Computed values

Nb4N [Pm-3m, #221] was studied in PBE, where its near-Fermi-level density of states (DOS, window half-width ≈ 0.2 eV) equals 0.947 states/eV per atom.
Within PBEsol, LiInW2O8 [P2] is found to have an average volume per atom of 11.6 Å³ per atom. Experiment gives LiInW2O8 (C2/c) a volume of 11.47 Å³/atom (293 K, diffraction).
TaWC2 [R-3m, #166] (+1.2% uniaxial deformation along [1-100]) was studied in MACE-MPA-0 (machine-learned potential), where its average volume per atom equals 10.8 Å³ per atom.
La2In [P6_3/mmc, #194] was studied in r2SCAN, where its a-axis lattice constant equals 5.638 Å, its length of lattice vector c equals 7.163 Å, its mass per unit volume equals 6.614 g/cm3 and its average nearest-neighbor distance equals 3.364 Å. When La2In (P63/mmc) is measured, a = 5.636, c = 7.065 Å (powder).
Within PBE, Ga2AlAs3 [Imm2, #44] (-1.5% biaxial strain parallel to (001)) is found to have a total energy per atom referenced to zero strain of 3.447 meV atom⁻¹ and a mean in-plane stress σ_∥ (positive = tensile) of -1.677 GPa.
Within PBE, BaCaCd4Sb4 [P2/m, #10] (remark: doubtful) is found to have a near-Fermi-level density of states (DOS, window half-width ≈ 0.2 eV) of 0.029 states/eV per atom.
Within PBEsol, ZrCrN2 [P4/mmm] (+0.75% biaxial strain in the (001) plane) is found to have a lattice strain perpendicular to the (001) planes of -0.240 %.
Within PBE, PbMg5Se6 [P3m1, #156] is found to have an average volume per atom of 28.8 Å³ per atom.
Pb2ZrSnSe6 [Cm] was studied in PBE (remark: doubtful: it relaxed to a cell whose proportions differ from the given one's by over 8%), where its electron effective mass equals 0.58 m_0.
Within PBE, IrRh [Pmmm] is found to have an average volume per atom of 14.3 Å³ per atom.
SnGe4SeTe4 [Cm, #8] was studied in PET-OMAD-S (machine-learned potential) (remark: without LO-TO splitting), where its highest optical phonon frequency at Γ equals 175 1/cm.
A two-dimensional (2D) nanosheet of tin disulfide (biaxially strained in plane by +4.5%) was studied in PBEsol+D3(BJ), where its valence band maximum below the vacuum level equals 6.93 eV.
Ba2RuNbO6 [P4/mmm] (at 1.5 GPa) was studied in PBEsol, where its near-Fermi-level density of states (DOS, window half-width ≈ 0.2 eV) equals 0.301 states/eV per atom, its largest on-site spin moment equals 0.054 μ_B and its degree of spin polarisation around E_F equals 4.56 %.
Within PBEsol, Ge11Si [Cm, #8] (+0.5% biaxial strain parallel to (010)) is found to have an a-axis lattice constant of 17.48 Å, a cell length b of 4.004 Å, a length of lattice vector c of 8.065 Å, a mass per unit volume of 5.002 g/cm3, an average nearest-neighbor distance of 2.449 Å and a minimum first-shell coordination distance d_min of Si of 2.423 Å.
Within MACE-MPA-0 (machine-learned potential), AlMoPt2 [Pmm2, #25] is found to have an E_form of -0.56 eV atom⁻¹.
rock-salt scandium monoselenide was studied in LDA, where its average volume per atom equals 19.1 Å³ per atom. Measurements on it find a volume of 20.09 Å³/atom (diffraction).
Within PBE+D3(BJ), WSTe [Pm] (-1% uniaxial strain along [010]) is found to have an average volume per atom of 21.3 Å³ per atom.
Within LDA, niobium disulfide [P6_3/mmc, #194] is found to have an average volume per atom of 17.7 Å³ per atom.
33R-silicon carbide [R3m, #160] (+3% uniaxial deformation along [11-20]) was studied in PET-OMat-S (machine-learned potential), where its average volume per atom equals 10.7 Å³ per atom. Experiment gives unstrained SiC (P3m1) a volume of 10.34 Å³/atom (diffraction).
MgCuPCl [I-4m2, #119] was studied in PBE, where its near-Fermi-level density of states (DOS, window half-width ≈ 0.2 eV) equals 0.458 states/eV per atom.
beta-mercury sulfide was studied in r2SCAN, where its mass per unit volume equals 7.380 g/cm3, its average nearest-neighbor distance equals 2.571 Å, its a-axis lattice constant equals 5.938 Å and its average S-site bond length (4 nearest neighbors) equals 2.571 Å. Experimentally, HgS (F-43m) has a density of 7.7 g/cm³ (zincblende, 300 K) and a = 5.852 Å (sphalerite, 298 K).
Within revPBE+D3(BJ), In2Ga2S3Se [P3m1, #156] is found to have a hole effective mass m_h* harmonically averaged over directions of 0.424 m_0.
Within RPBE, silver oxide [P-3m1, #164] (cell parameters taken from Ti2O) is found to have a near-Fermi-level density of states (DOS, window half-width ≈ 0.2 eV) of 0.595 states/eV per atom and a ⟨v_F⟩ of 4.086 10⁵ m/s.
Within PBEsol, ordered In0.5Ga0.5Sb [P3m1, #156] is found to have an average volume per atom of 31.4 Å³ per atom.